{"formula": "ScCuO3", "sg": "R-3c", "xc": "SevenNet-0 (machine-learned potential)", "formation energy from the elements [eV atom⁻¹]": -1.85}
{"formula": "C4H16B5NO11", "sg": "P1", "case": "+1.5% biaxial strain in the (001) plane", "lab value": "unstrained C4H16B5NO11 (P1): volume 9.50 Å³/atom (120 K, diffraction)", "xc": "r²SCAN+D3(BJ)", "remark": "doubtful: the cell isn't fully relaxed", "cell volume per atom [Å³ per atom]": 9.3}